DFT results

At the r2SCAN+rVV10 level, CoPt3O6 [Cmmm] (remark: not the ground state) shows a mean atomic volume of 11.0 A^3/atom.

At the rVV10 level, SiO2 [P-3m1] shows a mean atomic volume of 9.7 A^3/atom. Measurements on SiO2 (P3221) find a volume of 12.56 Å³/atom (diffraction).

At the PET-OMat-S (machine-learned potential) level, MgZnO2 [P4/nmm, tetragonal] (biaxial ε_∥ = -2%, (001) plane) shows a mean atomic volume of 9.8 A^3/atom.

According to SCAN+rVV10, TaRuIrAl [Pmmm, orthorhombic] has a mean atomic volume of 14.5 A^3/atom.

At the PET-OMAD-S (machine-learned potential) level, MgSO4 [Cmcm] (at 2.5 GPa) shows a mean atomic volume of 10.7 A^3/atom. Measurements on MgSO4 (Cmcm) at ambient pressure find a volume of 11.03 Å³/atom (300 K, diffraction).

At the r2SCAN level, K2MgTe2 [Ibam, orthorhombic] shows a mean atomic volume of 37.8 A^3/atom.

According to PET-OMAD-S (machine-learned potential), tin [Pbam, orthorhombic] has a mean atomic volume of 36.3 A^3/atom. Experimentally, Sn (I41/amd) has a volume of 27.05 Å³/atom (diffraction).

At the r2SCAN level, Sr3STe2 [P-3m1, trigonal] shows a mean atomic volume of 34.1 A^3/atom.

According to r2SCAN+D3(BJ)-ATM, In3Al2P4Sb [R3m, rhombohedral] has a mean atomic volume of 24.9 A^3/atom.

According to SevenNet-0+D3(BJ) (machine-learned potential), beryllium sulfide [P-3m1, trigonal] (biaxial ε_∥ = -3%, (0001) plane) has a mean atomic volume of 15.1 A^3/atom.

At the r2SCAN+rVV10 level, TiHfSSe3 [P3m1] (at 1.5 GPa) shows a mean atomic volume of 22.1 A^3/atom.

At the r2SCAN level, W3Mo3Al2 [P-4m2, tetragonal] shows a mean atomic volume of 15.4 A^3/atom.

According to SevenNet-0 (machine-learned potential), Li7TaO6 [R3, rhombohedral] has a mean atomic volume of 9.5 A^3/atom.

At the LDA level, Al3As2Sb [P3m1] shows a mean atomic volume of 24.3 A^3/atom.

At the PBEsol level, AgAlCl3Br [P1, triclinic] shows a mean atomic volume of 29.2 A^3/atom.

According to HSE06, Pb2CdSSe2 [P-3m1] has a mean atomic volume of 26.2 A^3/atom.

At the HSE06 level, MgCdPb2Sb4 [I-4, tetragonal] shows a mean atomic volume of 36.3 A^3/atom.

According to HSE06, Hf2Ru [P-3m1, trigonal] has a mean atomic volume of 18.4 A^3/atom.

According to PET-MAD-S 1.6 (machine-learned potential), Sn2SiC [P3m1, trigonal] has a mean atomic volume of 19.5 A^3/atom.

At the PET-OMAD-S (machine-learned potential) level, Nb3Ru6In2Ga [Immm, orthorhombic] shows a mean atomic volume of 15.2 A^3/atom.

At the LDA level, Al2B3P4Sb [R3m, rhombohedral] shows a mean atomic volume of 15.9 A^3/atom.

According to LDA, MgCu [Cmcm] has a mean atomic volume of 15.1 A^3/atom.

According to r2SCAN, CdTlGaSe2Te2 [C2, monoclinic] has a mean atomic volume of 32.1 A^3/atom.

At the HISS level, calcium pyroniobate [Cmc2_1, orthorhombic] shows a mean atomic volume of 12.9 A^3/atom. As measured, Ca2Nb2O7 (Pna21) has a volume of 12.73 Å³/atom (293 K, diffraction).